Computed values

[DFT (PBE)] EuSnNSb (P3m1): average Fermi velocity = 3.325 10⁵ m/s, max. atomic spin moment m_s = 6.563 μ_B
[Stillinger-Weber (force field)] Cd3HgTe4 (No. 156), under biaxial strain of +0.5% in the (0001) plane: E(ε) − E(0) = 0.412 meV/atom, ⟨σ_∥⟩ (tension positive) = 0.386 GPa
[rVV10] PbSeTeZn (No. 160): cell length a = 4.344 Å, c lattice constant = 24.32 Å, D_calc = 6.005 g/cm³, average nearest-neighbor distance ⟨d_NN⟩ = 2.739 Å
[DFT (PBEsol)] wurtzite MgTe, external pressure of 2 GPa: volume strain ε_V = -4.847 %
[PET-OMAD-S (machine-learned potential)] Ga3InSb4 (No. 25): Θ_D (elastic) = 221.5 K
[r2SCAN meta-GGA] AlO4Ta (No. 115): V/N = 9.8 Å3/atom; vs observed: AlO4Ta (C2/m): volume = 11.73 Å³/atom (diffraction)
[PBE+D4] GaInSTe (No. 6) (remark: doubtful: it includes the strain energy of another functional's geometry): ΔH_f = -0.35 eV atom⁻¹
[DFT-LDA] NNb (No. 186): density of electronic states g(E) within roughly 0.2 eV on either side of the Fermi level = 0.295 states/eV per atom, average Fermi velocity = 3.149 10⁵ m/s
[PET-MAD-S 1.6 (machine-learned potential)] Ti2VCN2 (C2/m), C2/m order: shear sound speed (polycrystalline) = 5.335 km s⁻¹, Θ_D (elastic) = 835.3 K
[DFT-LDA] Co3Ir3W2 (No. 38): net spin moment = 0.00 Bohr magnetons per atom
[WC] Cu2NbTi (No. 25): density of electronic states g(E) within roughly 0.2 eV on either side of the Fermi level = 0.729 states/eV per atom, average Fermi velocity = 3.773 10⁵ m/s
[WC] HgZnTe2 (P3m1): V/N = 31.3 Å3/atom
[rigid-ion Morse (force field)] CaO2Sr (No. 166), -2.4% [0001] uniaxial strain: E(ε) − E(0) = 2.723 meV/atom, uniaxial stress (tension positive) = -2.283 GPa
[PET-OMat-S (machine-learned potential)] defect chalcopyrite CdGa2Se4 (I-4), -0.75% biaxial strain in the (110) plane: E(ε) − E(0) = 0.640 meV/atom, ⟨σ_∥⟩ (tension positive) = -0.510 GPa
[PET-OMat-S (machine-learned potential)] NiRu2 (No. 71) (remark: without LO-TO splitting): highest-frequency Γ mode without LO–TO splitting = 240 cm^-1
[TPSS] AsNb2P (No. 44), under biaxial strain of -1% in the (001) plane (remark: doubtful): density of electronic states g(E) within roughly 0.2 eV on either side of the Fermi level = 0.183 states/eV per atom
[r2SCAN meta-GGA] NbO8Ti3 (No. 10), under biaxial strain of +2% in the (010) plane: calculated E_g = 0.00 eV
[PBE+U] Mn2Na3O8V (No. 164): ΔH_f = -1.80 eV atom⁻¹
[r2SCAN meta-GGA] In2NSb (No. 115): ΔH_f = 0.19 eV atom⁻¹
[PET-MAD-S 1.6 (machine-learned potential)] Na2KS3 (Amm2): K_0 = 25 GPa
[GW (G0W0 from PBE)] rock-salt NaF (Fm-3m): calculated lowest direct bandgap = 10.37 eV; vs observed: band gap = 11.5 eV
[PET-OMAD-S (machine-learned potential)] BaS6SrZr2 (No. 187) (remark: without LO-TO splitting): highest-frequency Γ mode without LO–TO splitting = 371 cm^-1
[DFT (PBE)] Heusler Fe2MnSi, -2% [111] uniaxial strain: net spin moment = 0.75 Bohr magnetons per atom; vs observed: unstrained Fe2MnSi (Fm-3m): saturation moment per atom = 0.4625 μB (2 K, spontaneous magnetization)
[DFT (PBE)] CeNi4Cd (F-43m), -0.75% uniaxial strain along [001]: frequency of the lowest Γ-point optical mode (negative values denote imaginary frequencies) = 107.3 cm^-1